We ran r²SCAN on the (1 1 0) cubic Co3Ta3C surface (space group Fd-3m, No. 227) and found that its γ_surf is 2.80 J/m^2.

When hexagonal Ag2Mg3La (space group P6/mmm, No. 191) is calculated with r2SCAN+rVV10, the calculated density is 5.15 g cm⁻³, the E_hull (compound itself excluded from the hull) is 0 meV/atom, the cohesive energy per atom is 2.88 eV/atom and the N(EF) is 0.63 per eV per atom.

When hexagonal Mo3WSe8 (space group P-6m2, No. 187) is calculated with r²SCAN, the high-frequency dielectric constant ε∞ (r2SCAN) is 12.59.

We ran r²SCAN on the (11-24) hexagonal PdLiSb surface (space group P63/mmc, No. 194) and found that its γ_surf is 0.62 J/m^2.

We ran r2SCAN+rVV10 on the (1 1 0) cubic HgEu3O surface (space group Pm-3m, No. 221) and found that its work function φ is 2.63 eV.

When cubic CaSr3O4 (space group Pm-3m, No. 221) is calculated with r²SCAN, the magnetization M is 0.00 μB/atom.

We ran r²SCAN on orthorhombic Hg2Pd5Mg (space group Cmmm, No. 65) and found that its volume per atom is 16.3 Å^3/atom.

We ran r²SCAN on the (01-18) rhombohedral CoNi3O6 surface (space group R-3, No. 148) and found that its work function φ is 6.25 eV.

When Cu2ZnSiTe2Se2 (space group C2) is calculated with a search for surface states (r2SCAN) (remark: may differ on a face or cut of like energy), the calculated extent of unoccupied surface states into the band gap is 0.00 eV, the calculated energy by which filled surface states extend into the bandgap is 0.00 eV and the calculated total in-gap energy width of surface states is 0.00 eV.

When hexagonal Al3CuSc2 (space group P63/mmc, No. 194) is calculated with r²SCAN, the volume per atom is 17.0 Å^3/atom.

When orthorhombic Ti3GeO8 (space group Cmmm, No. 65) is calculated with HSE06, the calculated band gap is 3.20 eV.

We ran r2SCAN+rVV10, against HSE06's band edges on Bi replacing Te in monoclinic ZnCd2Te3 (space group Cc, No. 9) and found that its donor energy level below the bottom of the conduction band is 1.54 eV, its acceptor ionisation energy (EA − EV) is 0.62 eV and its depth of the deepest CTL from the closest band edge is 0.62 eV.

We ran optB86b-vdW on monoclinic TlMgAs (space group P21/m, No. 11) (without spin polarization) and found that its formation energy is -0.35 eV/atom.

When orthorhombic Y3Sb2Se (space group Immm, No. 71) is calculated with r²SCAN, the compression modulus is 69 GPa.

We ran r²SCAN on hexagonal Al3Mn (space group P-6m2, No. 187) and found that its magnetization M is 0.09 μB/atom.

We ran PBEsol on orthorhombic PdDy2Tb (space group Pnma, No. 62) and found that its compression modulus is 57 GPa.

When the (114) surface of Pd2Pt5Zn (space group I4/mmm) is calculated with r²SCAN (remark: on (114), with the saddle 0.80 eV below the gas), the energy barrier for dissociating gaseous H2S on the surface (r²SCAN) is 0.00 eV.

When monoclinic WGa4Mg3Ag8F28 (space group Pm, No. 6) is calculated with r²SCAN, the compression modulus is 52 GPa.

We ran HSE06 on trigonal CdSb2O6 (space group P-31m, No. 162) and found that its calculated band gap is 3.54 eV. In experiments on it, the optical gap is 3.48 eV (at an unstated temperature, from a diffuse-reflectance Tauc plot, on a powder).

When monoclinic TaTe2 (space group C2/m, No. 12) is calculated with r2SCAN+D4, the volume per atom is 27.1 Å^3/atom. When TaTe2 (C2/m) is measured, the volume is 26.32 Å³/atom (diffraction).

When trigonal Zr2HfN2 (space group P-3m1, No. 164) is calculated with r2SCAN+rVV10, the shear modulus is 63 GPa and the E-modulus is 171 GPa.

We ran r2SCAN+U on olivine-type MnCaGeO4 (gap: HSE06, wavelength: 589, thickness: 500) and found that its calculated Kane energy at the minimum direct band gap is 0.00 eV.

We ran DD-r2SCANH with spin-orbit coupling on Nb2O2(Se2O5)(SeO3)2 (space group Pc) and found that its calculated band gap is 4.50 eV.

When the (201) surface of As2Se2S (space group Pnma) is calculated with r2SCAN+rVV10, the γ_surf is 0.26 J/m^2.

When orthorhombic MnCd3Te4 (space group Pmm2, No. 25) is calculated with r2SCAN+rVV10, the magnetization M is 0.00 μB/atom.

We ran the study of adsorption in HSE06 (starting from r2SCAN's structures) on the (0 0 1) calcium ferrite-type In2SrO4 surface and found that its ΔE_ads(CO) at the HSE06 level is -0.31 eV.

When HfSeS (space group P3m1) is calculated with HSE06+D3, the magnetization M is 0.00 μB/atom.

When Rb2InGe4As7 (space group Cm) is calculated with r²SCAN, the calculated density is 4.32 g cm⁻³, the E_hull (compound itself excluded from the hull) is 134 meV/atom, the cohesive energy per atom is 2.99 eV/atom and the N(EF) is 0.12 per eV per atom.

We ran r2SCAN+rVV10 on the (1 2 1) tetragonal double perovskite GaSr2SbO6 surface (remark: may be polar) and found that its γ_surf is 1.60 J/m^2.

We ran r²SCAN on monoclinic Cr2Ta2C3 (space group C2/m, No. 12) and found that its shear modulus is 156 GPa and its E-modulus is 379 GPa.

We ran r²SCAN on tetragonal BaP2F12 (space group P-4m2, No. 115) and found that its high-frequency dielectric constant ε∞ (r2SCAN) is 1.83.

We ran HSEsol on orthorhombic Cs5AsS4Cl2 (space group Amm2, No. 38) and found that its calculated band gap is 3.40 eV.